DFT results

Q: What does TPSS give for Al3B2As5 (Imm2) (remark: doubtful: it includes the strain energy of another functional's geometry)?
A: The energy of formation is -0.1 eV/atom.

Task: estimate the r²SCAN result for ordered Sn0.3Ge0.1Si0.6 (R3m, #160).
Answer: energy of formation 0.1 eV/atom

Q: What does r2SCAN+D3(BJ)-ATM give for YTiHfIr2 (I-4m2, #119) (at the lattice parameters of YTiNbIr2)?
A: The density of states within about 0.2 eV of the Fermi level is 0.777 states/eV per atom.

Q: What does HSE06 give for Li2MgTiSe4 (P2/m, #10) (at the lattice parameters of Li2MgZrSe4)?
A: The calculated smallest direct gap is 0.943 eV.

Task: estimate the TPSS result for CaSiTeO6 (P312).
Answer: volume 12 Å³/atom

Q: What does PBEsol give for Cr2Pt4NiPd (I4/mmm, #139)?
A: The bulk modulus is 241 GPa.

Task: estimate the PBEsol result for MoAg (P21/m, #11).
Answer: longitudinal speed of sound in a polycrystal 5.046 km/s, transverse speed of sound in a polycrystal 2.523 km/s and elastic Debye temperature 334.5 K

Task: estimate the r²SCAN result for InAl4BiSb4 (Cm, #8).
Answer: mean electron mass 0.07 m_e

Q: What does mBEEF give for LaAu2Ge2 (I4/mmm, #139)?
A: The calculated band gap is 0.0 eV.

Q: What does HSE06 give for RbAu3Si (R3m, #160) ((11-20)-plane biaxial strain: +0.5%) (remark: without LO-TO splitting)?
A: The top optical phonon is 300 cm-1.

Task: estimate the PBEsol result for Cu2SnSb (R-3m) (on the lattice of Au2SnSb).
Answer: density of states within about 0.2 eV of the Fermi level 0.496 states/eV per atom, mean Fermi velocity 8.387 10⁵ m/s, Drude plasma energy (mean over directions) 7.150 eV, Drude plasma energy (in the basal plane) 7.696 eV, Drude plasma energy (along c) 5.909 eV and resistivity times mean free path, ρλ (mean over directions) 9.442 10⁻¹⁶ Ω m²

Task: estimate the PBEsol result for hcp Au (P63/mmc).
Answer: density of states within about 0.4 eV of the Fermi level 0.295 states/eV per atom, Drude plasma energy (mean over directions) 8.811 eV, Drude plasma energy (in the basal plane) 8.813 eV, Drude plasma energy (along c) 8.808 eV, resistivity times mean free path, ρλ (mean over directions) 8.304 10⁻¹⁶ Ω m² and resistivity times mean free path, ρλ (in the basal plane) 8.160 10⁻¹⁶ Ω m²
When Au (Fm-3m) is measured, the plasma energy is 8.89 eV (Drude fit to optical data), the plasma energy is 9 eV and the plasma energy is 8.6 eV (Drude fit to optical data).

Task: estimate the PBEsol result for Ca2Cl3F (Pmn21, #31).
Answer: mean electron mass 0.90 m_e

Q: What does MACE-MPA-0 (machine-learned potential) give for NbVO5 (Ama2, #40) ((001)-plane biaxial strain: +2.4%)?
A: The volume is 21 Å³/atom.

Q: What does PET-OMat-S (machine-learned potential) give for Ir2Si (Fm-3m, #225)?
A: The energy of formation is -0.5 eV/atom.

Q: What does HSE06 give for ordered NbW0.5Mo0.5 (C2/m, #12)?
A: The lowest optical phonon at the zone centre (negative if imaginary) is 153.6 cm⁻¹.

Task: estimate the PBEsol result for BaAg2GeSSe3 (P1, #1) (-1% [100] uniaxial strain) (remark: without LO-TO splitting).
Answer: top optical phonon 365 cm-1

Q: What does r²SCAN give for ZrWN (P31m, #157) (at the lattice parameters of TiWN)?
A: The density of states within about 0.2 eV of the Fermi level is 0.270 states/eV per atom.

Q: What does r²SCAN give for BaSi2 (P4332) (remark: without LO-TO splitting)?
A: The top optical phonon is 351 cm-1.
In experiments on BaSi2 (orthorhombic, Pnma), the highest zone-centre phonon is 486 cm⁻¹ (film, Raman microscopy).

Q: What does HSE06 give for ordered In0.75Al0.25Sb0.5As0.5 (C2, #5) (external pressure of 1.5 GPa)?
A: The calculated band gap is 0.9 eV.

Task: estimate the DD-RSH-CAM result for NaAg4Br5 (I4/mmm) (-0.8% biaxial strain in the (001) plane).
Answer: calculated band gap 3.3 eV

Task: estimate the PET-OMat-S (machine-learned potential) result for Sc2NiZn3 (R-3m).
Answer: elastic constant C44 47.56 GPa, Poisson's ratio (Hill average) 0.297, longitudinal speed of sound in a polycrystal 5.016 km/s, transverse speed of sound in a polycrystal 2.694 km/s and elastic Debye temperature 354.5 K

Q: What does PET-OMat-S (machine-learned potential) give for ZnPd5Al4 (P4/mmm, #123)?
A: The volume is 15 Å³/atom.

Task: estimate the r²SCAN result for fluorite-type PtAl2 (Fm-3m) (-1.2% uniaxial strain along [001]).
Answer: density of states within about 0.2 eV of the Fermi level 0.377 states/eV per atom, mean Fermi velocity 10.36 10⁵ m/s, energy relative to the unstrained cell 0.810 meV/atom and uniaxial stress, positive in tension -1.231 GPa